Computed values

When rhombohedral AuAlO2 (R-3m, No. 166) is calculated with MACE-MPA-0 (machine-learned potential), the stiffness matrix element C11 is 316.1 GPa, the stiffness matrix element C12 is 113.1 GPa, the stiffness matrix element C13 is 67.19 GPa, the stiffness matrix element C33 is 234.3 GPa and the stiffness matrix element C44 is -72.43 GPa.
We ran revPBE on trigonal tellurium (+0.8% [1-100] uniaxial strain) and found that its atomic volume is 36.9 Å^3/atom. In the lab, unstrained Te (P3121) shows a volume of 33.94 Å³/atom (diffraction).
We ran PBEsol on trigonal TaNbSi2C4 (P3m1, No. 156) (P3m1 ordering, 30% unlike pairs) and found that its crystal density is 6.463 g/cm3, its average distance from each atom to its closest neighbor is 1.958 Å, its lattice parameter a is 3.202 Å and its c lattice constant is 21.88 Å.
When tetragonal MoAl2 (I4_1/amd, No. 141) (pressurized to 4 GPa) is calculated with EAM (force field) (remark: doubtful: it relaxed to a cell whose proportions differ from the given one's by over 8%), the atomic volume is 16.3 Å^3/atom.
We ran PBE on hexagonal-diamond germanium (-3% (0001) biaxial strain, out-of-plane dimension fixed) and found that its average distance from each atom to its closest neighbor is 2.437 Å, its minimum first-shell distance around Ge is 2.437 Å and its maximum distance from Ge to its first-shell neighbors is 2.479 Å.
When Na4AsBr (I4/mmm) (-3% biaxial strain in the (001) plane) is calculated with vdW-DF-C09 (remark: doubtful: the gap is so narrow that the bands may be crossed or inverted), the theoretical direct gap Eg,dir is 0.047 eV.
When cubic SnSi3C4 (P-43m, No. 215) (-0.5% [111] uniaxial strain) is calculated with PET-MAD-S 1.6 (machine-learned potential), the energy difference ΔE with respect to the unstrained lattice is 0.422 meV atom⁻¹ and the axial stress under uniaxial loading (tensile positive) is -2.297 GPa.
When orthorhombic HfPN3 (Amm2, No. 38) is calculated with vdW-DF-cx, the CBM effective mass is 0.50 m0.
When trigonal InGaSb2 (P3m1, No. 156) (biaxial ε∥ = -2%, (0001) plane) is calculated with PET-OMat-S (machine-learned potential), the lowest ω_opt(Γ) (< 0 if imaginary) is 29.83 cm^-1.
When Sn2ZrTiO6 (Pmm2) is calculated with PBE, the formation energy per atom is -2.37 eV atom⁻¹.
We ran PBE on Sr2BiNbO6 (Pmm2) and found that its theoretical direct gap Eg,dir is 2.087 eV.
We ran PET-MAD-S 1.6 (machine-learned potential) on orthorhombic TaMo (Cmmm, No. 65) (+1.2% [100]/[010] shear strain) and found that its energy difference ΔE with respect to the unstrained lattice is 0.342 meV atom⁻¹ and its shear component of the stress tensor is 0.592 GPa.
We ran PBE+U on hexagonal CsMoMn3O9 (P-6c2, No. 188) and found that its atomic volume is 17.6 Å^3/atom.
We ran PET-OMat-S (machine-learned potential) on a nanosheet of MoS2 (molybdenum disulfide) (isotropic in-plane strain of -2.4%) and found that its energy difference ΔE with respect to the unstrained lattice is 16.25 meV atom⁻¹ and its avg. in-plane σ2D (tension > 0) is -3.869 N/m.
When Bi2AlFeO6 (R3) (+1.5% uniaxial strain along [0001]) is calculated with mBJ (remark: not the ground state), the total magnetic moment per atom is 0.50 μB/atom.
When geikielite (MgTiO3) (R-3) is calculated with PBEsol, the lattice parameter a is 5.050 Å, the c lattice constant is 13.85 Å, the crystal density is 3.913 g/cm3, the average distance from each atom to its closest neighbor is 1.901 Å, the minimum first-shell distance around Mg is 2.046 Å and the maximum distance from Mg to its first-shell neighbors is 2.151 Å. Measurements on MgTiO3 (R-3) find a = 5.054, c = 13.898 Å (ilmenite, ceramic, hexagonal setting, X-ray diffraction) and a density of 4 g/cm³ (hexagonal, approximate).
We ran MACE-MPA-0+D3(BJ) (machine-learned potential) on tetragonal Ba2ZrPbO6 (P4/mmm, No. 123) and found that its Voigt–Reuss–Hill shear modulus is 70.72 GPa, its Young's modulus E in the Hill approximation is 179.9 GPa, its stiffness matrix element C11 is 225.3 GPa, its stiffness matrix element C12 is 97.65 GPa, its stiffness matrix element C13 is 72.59 GPa and its stiffness matrix element C33 is 248.6 GPa.
We ran LDA on hexagonal CsLaTi2S6 (P-6m2, No. 187) (pressurized to 3 GPa) and found that its near-Fermi-level density of states (DOS, window half-width ≈ 0.2 eV) is 0.293 states/eV per atom.
We ran SevenNet-0 (machine-learned potential) on trigonal TiReSSe3 (P3m1, No. 156) (remark: doubtful: it includes the strain energy of another functional's geometry) and found that its formation energy per atom is -0.61 eV atom⁻¹.
When MnP-type nickel monosilicide (Pnma, No. 62) (biaxial ε∥ = -2.4%, (010) plane) is calculated with r²SCAN, the near-Fermi-level density of states (DOS, window half-width ≈ 0.2 eV) is 0.226 states/eV per atom.
We ran SevenNet-0 (machine-learned potential) on trigonal PdCo (P-3m1, No. 164) (biaxial ε∥ = -1%, (0001) plane) (remark: not the ground state) and found that its energy difference ΔE with respect to the unstrained lattice is 2.924 meV atom⁻¹ and its ⟨σ∥⟩ (tension positive) is -3.566 GPa.
When orthorhombic Ag5NiSn2 (Pmm2, No. 25) is calculated with r²SCAN, the atomic volume is 17.7 Å^3/atom.
When YPbPS (P4/mmm) is calculated with PW91 (remark: doubtful), the near-Fermi-level density of states (DOS, window half-width ≈ 0.2 eV) is 0.057 states/eV per atom.
When orthorhombic Mg2NiGaO5 (Ima2, No. 46) is calculated with PBE+U, the max. atomic spin moment ms is 1.360 μ_B.
When Hf3TiSi8 (C222) (+2% biaxial strain in the (001) plane) is calculated with PET-MAD-S 1.6 (machine-learned potential), the atomic volume is 16.0 Å^3/atom.
We ran LDA on tetragonal InAlSb2 (P-4m2, No. 115) (+3% [001]/[110] shear strain) (remark: without LO-TO splitting) and found that its highest-frequency Γ mode without LO–TO splitting is 313 cm^-1.
We ran PBE+D3(BJ) on orthorhombic TiF2Br2 (Cmmm, No. 65) (biaxial ε∥ = -2%, (010) plane) and found that its atomic volume is 23.6 Å^3/atom.
When HfPt2Se6 (P-3m1) is calculated with rev-vdW-DF2, the atomic volume is 22.3 Å^3/atom.
When cubic BaAl2 (Fd-3m, No. 227) is calculated with PBEsol (remark: doubtful), the near-Fermi-level density of states (DOS, window half-width ≈ 0.2 eV) is 0.477 states/eV per atom.
We ran r²SCAN0 on monoclinic Cu4In3GaO8 (P2/m, No. 10) and found that its theoretical direct gap Eg,dir is 2.894 eV.
When monoclinic SnPO3 (C2/m, No. 12) is calculated with optB88-vdW, the CBM effective mass is 0.53 m0.
We ran PBEsol on orthorhombic Fe6Co5Pt (Pmmm, No. 47) and found that its total magnetic moment per atom is 2.15 μB/atom.